Computed values

## CuAl5, (110) thin film, parent-cubic {111} orientation, thickness of about 9 Å, with replacement of the outermost aluminum by indium
hybrid DFT (HSE06) results
computed band gap: 0.0 eV

## NbGeAs (P4/nmm), (100) surface, 10.7 Å film
TASK results
computed band gap: 0.0 eV

## Hf4CuZn(110) surface (#123), slab thickness = 6.7 Å
vdW-DF results
computed band gap: 0.0 eV

## FrNa2Bi, (010) thin film, ~8 Å thick, indexed on the ordered crystal's axes
hybrid DFT (HSE06) results
computed band gap: 0.6 eV

## Mg8Si3GeO16 (#6)
PBE0 results
computed band gap: 7.0 eV

## Cu2CdGeSe4 (Fmm2)
hybrid DFT (HSE06) results
computed band gap: 0.9 eV
measured: Cu2CdGeSe4 (tetragonal stannite, I-42m): band gap 1.2 eV (single crystal, 300 K, optical absorption)

## corundum-type In2O3 (R-3c), (0001) surface, 4.9 Å film
DFT (r2SCAN) results
computed band gap: 1.6 eV
measured: bulk In2O3 (corundum (α), R-3c): optical gap 3.7 eV

## Sc3Rh4Cu(10-10) surface (#166), slab thickness = 3.8 Å
HSE12 results
computed band gap: 0.0 eV

## CaSn2Te3 (#164)
DFT (LDA) results
computed band gap: 0.6 eV

## TiVC (#119)
hybrid DFT (HSE06) results
computed band gap: 0.0 eV

## Ni2Sn(10-10) surface (#194), slab thickness = 11.0 Å
hybrid DFT (HSE06) results
computed band gap: 0.0 eV

## Ba3Pt7Ga2 (#12)
hybrid DFT (HSE06) results
computed band gap: 0.0 eV

## LaNi2BiAs(100) surface (#129), slab thickness = 8.8 Å
hybrid DFT (HSE06) results
computed band gap: 0.0 eV

## YNbN2 (#194)
hybrid DFT (HSE06) results
computed band gap: 0.3 eV

## Ba2PI(11-20) surface (#166), slab thickness = 11.7 Å
vdW-DF3-opt2 results
computed band gap: 0.9 eV

## IrRh3(110) surface (#47), slab thickness = 10.9 Å
HSEsol+SOC results
computed band gap: 0.0 eV

## MgH2OCl2(001) surface (#62), slab thickness = 11.3 Å
hybrid DFT (HSE06) results
computed band gap: 3.7 eV

## Au3Sn2 (Fdd2)
DFT (LDA) results
computed band gap: 0.0 eV

## In4SbTe3(100) surface (#139), slab thickness = 9.2 Å
hybrid DFT (HSE06) results
computed band gap: 0.0 eV

## SrMnSi, (100) thin film, ~10 Å thick, indexed on the ordered crystal's axes
HSE12 results
computed band gap: 0.0 eV

## SnSb3Te6 (#8), two-dimensional crystal, N = 2 layers
r2SCAN+SOC results
computed band gap: 0.0 eV

## CsSnBi(11-20) surface (#186), slab thickness = 9.2 Å
DFT-PBEsol results
computed band gap: 0.4 eV

## LaFCl2 (#63)
HSE06+D3 results
computed band gap: 6.0 eV

## Mg2Pd(100) surface (#140), slab thickness = 12.6 Å
HISS results
computed band gap: 0.0 eV

## TiHfPt2Se8 (#10)
r2SCAN-L results
remark: doubtful: the gap is so narrow that the bands may be crossed or inverted
computed band gap: 0.0 eV

## MgZr3Rh4(11-20) surface (#166), slab thickness = 6.8 Å
hybrid DFT (HSE06) results
computed band gap: 0.0 eV

## alpha-Li2IrO3(010) surface (#12), slab thickness = 12.6 Å
hybrid DFT (HSE06) results
computed band gap: 1.2 eV
measured: bulk Li2IrO3 (C2/m): band gap 0.34 eV (optical conductivity onset)

## FeCoPt2(010) surface (#8), slab thickness = 4.0 Å
hybrid DFT (HSE06) results
computed band gap: 0.0 eV

## Y2S3 (Pnma)
r2SCAN+D3(BJ) results
computed band gap: 0.9 eV
measured: Y2S3 (monoclinic, P21/m): band gap 2.58 eV

## MgZnO2 (#59)
DFT (LDA) results
computed band gap: 2.4 eV
measured: Mg0.5Zn0.5O (alloy): band gap 4.5 eV (film, metastable solid solution)

## CdHg6SeTe4S2 (#8)
hybrid DFT (HSE06) results
computed band gap: 0.0 eV

## Au4CuGa, (010) film, about 11 Å thick ({001} on the underlying tetragonal axes)
HSEsol results
computed band gap: 0.0 eV